Simulation summary

We ran PBEsol on ordered Cd$_{0.25}$Zn$_{0.75}$Se$_{0.25}$Te$_{0.75}$ (P3m1) (at a pressure of 3 GPa) and found that its lowest zone-center optical phonon frequency (negative if imaginary) is 22.46 1/cm. We ran r2SCAN on 3R-silver chromite and found that its unit cell dimension a is 2.995 Å, its c is 18.56 Å, its density ρ is 6.630 g/cm3 and its mean nearest-neighbour (NN) spacing is 2.021 Å. In the lab, it shows a = 2.983, c = 18.499 Å (295 K, powder XRD) and a density of 6.63 g/cm³ (delafossite type). We ran PBE+D2 on SnSi3 (R3m) and found that its computed direct gap E$_g$,dir is 0.279 eV. When gadolinium ruthenate (I4$_1$/amd) is calculated with PBE+U, the unit cell dimension a is 7.283 Å and the c is 10.32 Å. We ran rSCAN on CoPtNi$_2$Si$_4$ (Pm) (under biaxial strain of +1.2% in the (001) plane) and found that its electronic DOS in a window of about ±0.2 eV centered on the Fermi energy is 0.271 states/eV per atom. When ZnTaO$_3$ (Pm$\bar{3}$m) is calculated with PBE, the electronic DOS in a window of about ±0.2 eV centered on the Fermi energy is 0.353 states/eV per atom, the Voigt–Reuss–Hill shear modulus is 64.77 GPa, the polycrystalline Young's modulus (Hill) is 175.4 GPa, the stiffness matrix element C11 is 396.8 GPa, the stiffness matrix element C12 is 102.0 GPa and the stiffness matrix element C44 is 34.57 GPa. When half-Heusler YNiBi (F-43m) (-1.5% biaxial strain in the (001) plane) is calculated with PBEsol, the E$_{strain}$ is 6.811 meV per atom and the mean in-plane stress σ$_∥$ (positive = tensile) is -3.343 GPa. We ran PBE on Nd$_2$CrAl$_3$ (P6$_3$/mmc) and found that its unit cell dimension a is 9.359 Å and its c is 7.256 Å. We ran PBEsol on BaTaS$_3$ (P6$_3$/mmc) and found that its cell volume per atom is 22.4 Å^3/atom. In the lab, it shows a volume of 23.31 Å³/atom (diffraction). We ran PBE on Zr$_2$Fe$_3$Ge (P6$_3$/mmc) (+1% [0001] uniaxial strain) and found that its cell volume per atom is 14.9 Å^3/atom. When an atomically thin sheet of ordered SnS$_{1.5}$Se$_{0.5}$ is calculated with WC (remark: doubtful: the cells may differ in a second way, such as a distortion that only some of them made, so their differences needn't come from the stated change), the IP is 6.57 eV. We ran PBE+U on LiZnFeF6 (P-31c) and found that its cell volume per atom is 11.3 Å^3/atom.